How well do first-principles methods describe Rb3CrF7 (P4/mbm)?

Lattice constant c. Calculations give 5.933 Å with PBE+U. In the lab it is 5.902 Å (diffraction).

Lattice constant a. Calculations give 8.3 Å with PBE+U. In the lab it is 8.084 Å (K3SiF7 type).

Volume. Calculations give 18.58 Å³/atom with PBE+U and 17.2 Å³/atom with r²SCAN+U. In the lab it is 17.53 Å³/atom (diffraction).